{"compound": "FeCo5Pd", "space_group": "R3m", "method": "MACE-MPA-0 (machine-learned potential)", "formation energy from the elements [eV/atom]": 0.09}
{"compound": "chalcopyrite ZnGeP2", "space_group": "I-42d", "system": "B substituting for Zn, 1 in 10", "method": "rMS-RPBEl", "calculated largest energy gap near the Fermi level [eV]": 1.263, "calculated energy of the lowest unoccupied state relative to the highest occupied state [eV]": 0.000, "experiment": "undoped ZnGeP2 (I-42d): band gap = 2.0 eV (single crystal, absorption edge and electroreflectance)"}